Measurements on BaSi (Cmcm) find a volume of 30.97 Å³/atom (diffraction). When barium silicide (BaSi) (space group Cmcm, #63) is calculated with r2SCAN, the volume is 32 Å³/atom.
We ran PBEsol on titanium zinc nitride (Ti3ZnN) (space group Pm-3m, #221) and found that its density is 5.54 g/cm³ and its states at Fermi level is 0.69 per eV per atom.
We ran r2SCAN on potassium hafnium titanium oxide (K4HfTiO6) (space group Cm, #8) and found that its density is 3.95 g/cm³, its energy above competing phases is 8 meV/atom and its cohesive energy is 5.30 eV/atom.
We ran r2SCAN+D4 on HfNCl (space group R-3m, #166) and found that its hole mass in the lightest direction is 0.93 mₑ, its hole mass in the heaviest direction is 1.64 mₑ, its holes' distance to the next band at their edge is 1.56 eV and its mean hole mass within the layers is 1.64 mₑ.